DFT results

HSE12s predicts that orthorhombic B1 C3 Ir2 (No. 42) has a density of electronic states g(E) within roughly 0.4 eV on either side of the Fermi level of 0.105 states/eV per atom. DFT (r2SCAN) predicts that NiFe2Se4 (C2/m) (-0.75% biaxial strain in the (001) plane) has a density of electronic states g(E) within roughly 0.2 eV on either side of the Fermi level of 0.588 states/eV per atom, a spin polarisation in the vicinity of the Fermi level of 11.97 %, a highest spin moment of any atom of 3.022 μ_B, a strain energy Es of 0.860 meV atom⁻¹ and a half-trace of the in-plane stress tensor (compression negative) of -0.994 GPa. DFT (PBEsol) gives monoclinic Al1 S2 Sc4 Se1 (No. 10) a V/N of 18.7 Å³ per atom. HISS gives tetragonal Nb2 Ru6 Ta3 Ti1 (No. 99) a calculated band gap of 0.00 eV. HISS gives rhombohedral BiFeO3 (No. 161) ((11-20)-plane biaxial strain: -2%) a calculated band gap of 4.12 eV. rev-vdW-DF2 predicts that monoclinic Cl2 O2 Sr2 Zn1 (No. 12) has an average electron effective mass of 0.42 m_0. HSE06+D3(BJ) gives monoclinic C16H6S6 (No. 15) (at p = 2 GPa) a V/N of 11.3 Å³ per atom. When C16H6S6 (C2/c) at ambient pressure is measured, the volume is 12.73 Å³/atom (160 K, diffraction). PBEsol+DMFT gives orthorhombic Fe3 Ge4 Mn1 Y2 (No. 21) a largest screened d-shell local moment in the paramagnetic phase of 2.335 μ_B and a largest instantaneous d-shell moment m_inst of 2.825 μ_B. HSE06+D3(BJ) gives monoclinic ordered Hf0.25Ti0.25Zr0.5S2 (No. 5) a calculated direct band gap of 1.567 eV. DFT (PBEsol) predicts that orthorhombic In1 S1 (No. 58) (+3% uniaxial deformation along [100], cell otherwise fixed) (remark: doubtful: it relaxed to a cell whose proportions differ from the given one's by over 8%) has an average electron effective mass of 0.26 m_0. Experiment gives unstrained In1 S1 (orthorhombic, Pnnm) an electron mass of 0.4 m_e. DFT (PBEsol) predicts that MnCo7 (Fm-3m) (at 3 GPa) has a density of electronic states g(E) within roughly 0.2 eV on either side of the Fermi level of 1.450 states/eV per atom, a spin polarisation in the vicinity of the Fermi level of -16.03 % and a highest spin moment of any atom of 1.781 μ_B. MN12-SX gives cubic Ba3 Ga1 O1 (No. 221) a density of electronic states g(E) within roughly 0.2 eV on either side of the Fermi level of 0.912 states/eV per atom. evGW0@PBEsol gives orthorhombic F1 H1 Zn1 (No. 31) a calculated band gap of 3.92 eV. DD-r2SCANH gives SBr3 (Cm) a calculated direct band gap of 2.912 eV. HSE06+D3(BJ) predicts that orpiment (As2S3) (-3.6% [001] uniaxial strain) has a calculated band gap of 2.72 eV. In experiments on unstrained As2S3 (monoclinic, P21/c), the band gap is 2.5 eV. SevenNet-0+D3(BJ) (machine-learned potential) gives Y4HfZr3O14 (R-3m) an E_form of -3.55 eV per atom. SevenNet-0 (machine-learned potential) predicts that rhombohedral In4 P4 S1 Zn1 (No. 160) has a V/N of 25.5 Å³ per atom. DFT (PBEsol) gives rhombohedral Ba2 Ca1 O9 Ru3 (No. 166) an E_form of -1.88 eV per atom. HISS predicts that orthorhombic Ni3 Sb2 (No. 72) ((001)-plane biaxial strain: +1%) has a V/N of 15.4 Å³ per atom. PBEsol+DMFT predicts that tetragonal C1 Ca1 Rh1 (No. 131) has a largest screened d-shell local moment in the paramagnetic phase of 0.047 μ_B, a largest instantaneous d-shell moment m_inst of 1.144 μ_B and a quasi-particle mass in units of the bare band mass of 1.042. DFT (PBEsol) gives orthorhombic Cd1 Cu2 Sn1 Te4 (No. 39) a V/N of 29.6 Å³ per atom. DFT (PBEsol) predicts that monoclinic Ba2 La1 O6 Ta1 (No. 12) (+1% uniaxial deformation along [100], cell otherwise fixed) has a strain energy Es of 0.862 meV atom⁻¹ and a σ (uniaxial, tension positive) of 2.079 GPa. hybrid DFT (HSE06) predicts that rhombohedral Cu1 Ga1 In1 O4 (No. 160) (remark: doubtful: it includes the strain energy of another functional's geometry) has an E_form of -1.42 eV per atom. SCAN+rVV10 predicts that tetragonal Ag1 Al3 Mn2 (No. 123) (-4.5% [001] uniaxial strain) has a calculated band gap of 0.00 eV.